PBEsol gives a thin (101̄0)-oriented layer of Sn₂CdNi (ca. 7 Å thick, in the ordered crystal's own setting, outermost Sn sites occupied by Ga) a work function of 4.13 eV. rev-vdW-DF2 gives a 2D slab of alpha-SnSe (3-layer) an ionization energy of 4.56 eV. Measurements on SnSe (orthorhombic (GeS-type, Pnma)) find an ionisation energy of 4.92 eV ((100) face, XPS secondary cut-off). r²SCAN gives scheelite VLuO₄ a lattice constant a of 4.983 Å, a lattice constant c of 11.01 Å, a density of 7.047 g/cm³, a mean distance to the nearest neighbour of 1.825 Å and a mean distance from Lu to its 8 nearest neighbours of 2.324 Å. As measured, VLuO4 (zircon type, I41/amd) has a density of 6.23 g/cm³. PBE predicts that a neutral Te vacancy (3-fold site) in a sheet of Bi2Te3 (35-atom cell) has an electron affinity of 4.38 eV. revPBE+D3(BJ) predicts that InAl₃Sb₃As (No. 160) (remark: doubtful: it includes the strain energy of another functional's geometry) has a formation energy of -0.06 eV per atom. PBEsol gives the (010) SnGeSb₂Se₂Te₃ surface (No. 8) (5.9-Å-thick slab) a surface energy of 0.16 J/m². HSE06@PBE predicts that a 2D slab of ordered GaSe₀.₅S₀.₅ (No. 156) (3-layer) (remark: doubtful) has an ionization energy of 5.56 eV. PBEsol predicts that the (112̄0) Mo₂Fe surface (No. 164) (8.7-Å-thick slab) has a magnetic moment of 0.80 μB per atom. PET-OMat-S (machine-learned potential) predicts that the neutral Au self-interstitial in gamma-brass Cd₈Au₅ (supercell of 26 atoms, under cadmium-rich conditions) has a formation energy of 0.29 eV. PET-OMat-S (machine-learned potential) gives Pt₃NiGeSi₃ (No. 6) a formation energy of -0.56 eV per atom. LDA gives the (101) surface of beta-Hg (I4/mmm) (12.5 Å film) a density of states within about 0.2 eV of the Fermi level of 0.234 states/eV per atom. r²SCAN+rVV10 predicts that a neutral Te-on-Sb antisite in SnSb2Te4 (R-3m) (28-atom cell) has a mean outward shift of the defect site's first shell of neighbours of 0.038 Å and a largest shift of a host atom of 0.068 Å. PBE predicts that a (0001) film of Pt2Rh (about 14 Å thick ({111} on the underlying cubic axes), with Ni for the outermost Pt) (remark: doubtful) has a density of states within about 0.2 eV of the Fermi level of 1.944 states/eV per atom and a largest spin moment on one atom of 0.872 μB. PBE predicts that CuNaCl₂ (No. 156) has a volume of 24.3 Å³ per atom. SevenNet-0 (machine-learned potential) gives NiPtSi₂ (No. 26) a volume of 13.7 Å³ per atom. PBE gives C-site N (site 1 of 2) in Si₂CGe (No. 156) (1-in-8 replacement) a lattice constant a of 3.497 Å, a lattice constant c of 11.77 Å, a mean distance from the doped site to its 4 nearest neighbours of 2.075 Å and a change in volume per atom of 0.560 %.